Ge substituting for Si in PbSi2C3 in Imm2 (1 in 10) was studied in SevenNet-0 (machine-learned potential), where its ΔE_sub equals 1.23 eV. A (110) thin film of indium monophosphide (roughly 8 angstroms thick) was studied in HSE06@PBE, where its calculated band gap Eg equals 1.83 eV. Within vdW-DF, neutral interstitial nitrogen (N_i) in ZrHf2N4 in Pm, monoclinic (28-atom supercell) is found to have a calculated largest eigenvalue gap in the neighborhood of the Fermi level of 0.880 eV and a calculated occupied-unoccupied gap of 0.786 eV. ordered HfGe0.5Si0.5O4 in I-4, tetragonal was studied in SevenNet-l3i5+D3(BJ) (machine-learned potential), where its bulk modulus B0 equals 235 GPa. Within GGA-PBE, the aluminium orthovanadate(100) surface in I-4m2, tetragonal (5.5 Å thin film) is found to have an IP of 7.35 eV. the rock-salt scandium monosulphide(001) surface in Fm-3m, cubic (12.9 Å thin film) was studied in GGA-PBE, where its calculated band gap Eg equals 0.00 eV. Experimentally, bulk ScS (Fm-3m) has a band gap of 0 eV (metallic, no gap). A (11-20) thin film of AlBN2 (film thickness ~7 Å, plane indexed on the ordered lattice, Ga replacing the outermost Al atoms) was studied in optB88-vdW, where its IP equals 5.47 eV. A freestanding sheet of germanium(IV) selenide in P-3m1, trigonal (layer number N = 1) was studied in GGA-PBE (remark: doubtful: it includes the strain energy of another functional's geometry), where its ΔEf equals -0.14 eV atom⁻¹. Within LDA, the protactinium dicarbide(001) surface in I4/mmm, tetragonal (12.2 Å thin film) is found to have a near-Fermi-level density of states (DOS, window half-width ≈ 0.2 eV) of 0.963 states/eV per atom. A freestanding sheet of ordered MoS1.5Se0.5 in P21/m, monoclinic (layer number N = 1) was studied in optB88-vdW (remark: doubtful), where its EA equals 4.63 eV. Within PBE+D3, the (11-20) surface of MgGeN2 in P3m1 (4.9 Å film) is found to have an IP of 5.22 eV. A freestanding sheet of orthorhombic germanium(II) selenide (2 monolayers) was studied in rSCAN, where its IP equals 4.74 eV. As measured, GeSe (orthorhombic (GeS-type, Pnma)) has an ionisation energy of 5.47 eV (photoemission). the cobalt ditelluride(010) surface in Pnnm, orthorhombic (18.6 Å thin film) was studied in GGA-PBE, where its E_vac − EF equals 4.65 eV. the cadmium monoxide(110) surface in Fm-3m, cubic (5.0 Å thin film) was studied in r²SCAN+rVV10, where its near-Fermi-level density of states (DOS, window half-width ≈ 0.2 eV) equals 0.274 states/eV per atom. Within PBEsol+D3(BJ), a freestanding sheet of Cd2ZnCl6 in C2/m, monoclinic (2 monolayers) (remark: doubtful) is found to have a hole effective mass (harmonic mean over directions) of 1.554 m_0. cadmium metastannate in C2/m, monoclinic was studied in revPBE (remark: doubtful), where its hole effective mass (harmonic mean over directions) equals 2.708 m_0. Within GGA-PBEsol, the Ir2SbAsS2(001) surface in P21, monoclinic (11.8 Å thin film) is found to have an avg. NN distance rNN of 2.367 Å, a separation of the film's two opposite outermost atomic planes of 10.59 Å and a min. internuclear distance of 2.233 Å. ZrNbMo4S12 in Cm, monoclinic was studied in PBE+D3(BJ), where its ΔEf equals -1.07 eV atom⁻¹. Within LDA, the Al2GeSiO7(010) surface in Cm, monoclinic (7.8 Å thin film) is found to have an IP of 7.54 eV. AlIn5N6 in P31m, trigonal was studied in HSE06+D3(BJ), where its calculated band gap Eg equals 1.30 eV. A freestanding sheet of CdI2-type iron dichloride (4 monolayers) was studied in PW91, where its net magnetic moment μ equals 1.33 μB per atom. Within GGA-PBEsol, a neutral oxygen monovacancy (VO) (site 2 of 3) in ordered Ge0.25Si0.75O2 in Cmmm, orthorhombic (24-atom supercell) is found to have a mean outward NN displacement Δr around the defect of -0.064 Å and a greatest distance moved by any host atom of 0.417 Å. Within GGA-PBEsol, the InGaNAs(11-20) surface in R3m, rhombohedral (3.6 Å thin film) is found to have a calculated lowest direct band-gap energy E_dir of 1.545 eV. Within WC, ordered Si0.5Ge1.5N2O in P1, triclinic (remark: doubtful) is found to have a hole effective mass (harmonic mean over directions) of 2.564 m_0.